Computed values

Experimentally, NbSn0.3333 (alloy, Pm-3n) has a formation enthalpy of -21.59 kJ/mol (298 K, Knudsen effusion mass spectrometry at high temperature). According to PET-OMat-S (machine-learned potential), A15 niobium-tin has a formation energy of -0.18 eV per atom. According to GW (G0W0@PBE), ScGaAlN$_3$ [P3m1, no. 156] has a calculated band gap of 2.46 eV.